Calculations on the point defect Cl_S (next to 3 Mo) in MoVS4 (space group P-6m2) (1 of 16 replaced) with PBE+D3(BJ) yield a unit-cell parameter a of 3.137 Å, a length of lattice vector c of 11.70 Å, an average bond length at the dopant site (3 nearest neighbors) of 2.453 Å and a lattice volume change on a per-atom basis of -1.391 %.
Calculations on In5GaSe6 (space group Cm) with PBE+D3(BJ) yield a mean atomic volume of 28.5 Å³ per atom.
With DFT-PBEsol, we obtain for the point defect Cd_In (site 1 of 4) in In4P3As (space group P1) (1 of 16 replaced) a unit-cell parameter a of 4.182 Å, a b-axis lattice constant of 7.269 Å, a length of lattice vector c of 7.247 Å, an average bond length at the dopant site (4 nearest neighbors) of 2.558 Å and a lattice volume change on a per-atom basis of -0.285 %.
Calculations on the point defect Ta_Ti in 1T-titanium disulphide (1 of 9 replaced) with optB88-vdW (remark: doubtful) yield a DOS near E_F (about ±0.4 eV) of 0.259 states/eV per atom.
Calculations on the (001) surface of MoSi2-type Au2Al (space group I4/mmm) (8.8 Å film) with DFT-PBEsol yield a vacuum work function of 4.82 eV.
With DFT (LDA), we obtain for a sheet of SnBiSbTe4 (space group R3m) (2 layers) a cleaving energy of 0.31 J/m^2.
With BLYP, we obtain for an In2GaAlN4(010) slab (space group Cm) (slab thickness = 6.7 Å) a calculated min. direct gap of 1.111 eV.
With DFT-PBEsol, we obtain for the neutral point defect v_Ta (site 3 of 4) in Ta5NbN6 (space group P-6) (supercell size: 36 atoms, reference: pure elements) a ΔE_f of 4.22 eV.
Calculations on an In2AlP3(010) slab (space group Cc) (slab thickness = 7.0 Å) with DFT-r2SCAN yield an avg. NN distance r_NN of 2.397 Å, an extent of the slab's atomic coordinates along the surface normal of 5.459 Å and a minimum atomic pair distance r_min of 2.275 Å.
Calculations on the neutral point defect Nb_Ti (site 2 of 2) in Ti2NbVO8 (space group P1) (36-atom supercell) with DFT (LDA) yield an average outward displacement of the defect's nearest neighbors of 0.012 Å and a largest atomic shift in the host crystal of 0.126 Å.
With DFT-PBEsol, we obtain for a (11-20)-oriented film of sodium bismuth disulfide (NaBiS2) (≈8-Å-thick layer, film plane {110} in the underlying cubic frame, outermost Bi exchanged for Y) an EA of 2.36 eV.
Calculations on diamond cubic elemental silicon with GFN1-xTB (tight binding) yield a modulus of rigidity (Hill average) of 46.81 GPa, a Hill-averaged Young's modulus of 118.4 GPa, a stiffness matrix element C11 of 129.1 GPa, a stiffness matrix element C12 of 61.48 GPa, a stiffness matrix element C44 of 58.22 GPa and a Hill-averaged Poisson ratio of 0.265. Experimentally, it has a shear modulus of 65.97 GPa (298 K, quasi-isotropic), a Young's modulus of 160 GPa (298 K), a C11 of 166 GPa (diamond, single crystal, pure), a C12 of 64 GPa (cubic, single crystal, 298 K), a C44 of 80 GPa (single crystal, 300 K) and a Poisson's ratio of 0.22 (298 K).
Calculations on In6P4SbAs (space group Cm) with DFT-r2SCAN yield an average bond length from As to its 4 closest atoms of 2.650 Å and an average bond length from Sb to its 4 closest atoms of 2.781 Å.
With DFT-r2SCAN, we obtain for the (001) face of tungsten hemicarbide (W2C) (space group Pbcn) (slab thickness = 5.2 Å) (remark: doubtful: it includes the strain energy of another functional's geometry) a surface energy per unit area of 3.15 J/m^2.
With LAK, we obtain for the (010) face of ditantalum pentoxide (Ta2O5) (space group Pmmn) (slab thickness = 19.5 Å) a calculated min. direct gap of 2.464 eV. Experimentally, bulk Ta2O5 (Amm2) has a band gap of 4.0 eV (powder, diffuse reflectance).
Calculations on a (100)-oriented film of Fe4Ni (approximately 12 Å thick, {211} in cubic notation) with DFT-r2SCAN yield a total magnetic moment per atom of 2.40 μ_B/atom.
With DFT-PBE, we obtain for a two-dimensional (2D) nanosheet of 1T-titanium(IV) selenide (4L) a vacuum work function of 5.35 eV.
Calculations on the (11-20) surface of Al2Ni (space group P-3m1) (7.0 Å film) with DFT-PBEsol yield a vacuum work function of 4.33 eV.
Calculations on Ti4MoN5 (space group C2/m) with PET-MAD-S 1.6 (machine-learned potential) yield a heat of formation of -1.67 eV atom⁻¹.
Calculations on YIn2AlO6 (space group R3) with DFT-PBEsol yield a calculated bandgap of 2.31 eV.
With DFT-PBEsol, we obtain for Sr3Zn6SbAs5 (space group P31m) a mean atomic volume of 22.6 Å³ per atom.
With PET-OMat-S (machine-learned potential), we obtain for a neutral Nb vacancy in Li2TaNbO6 (space group R3) (40-atom cell, from the pure elements) a ΔE_f of 16.42 eV.
Calculations on the neutral point defect v_Al in Ga2Al2P3As (space group Pmm2) (32-atom supercell) with PBE+D3(BJ) (remark: doubtful: the moment doesn't fit the electron count, so bands are partly filled on this k-mesh) yield a calculated largest E_g near the Fermi energy of 1.061 eV and a calculated electronic gap between occupied and empty levels of 0.000 eV.
With PBE+D3(BJ), we obtain for the point defect Sb_Se (site 1 of 2) in gamma-gallium monoselenide (doped at 1 in 14, biaxially strained by -1% in the (0001) plane) a substitution energy E_sub of 1.99 eV.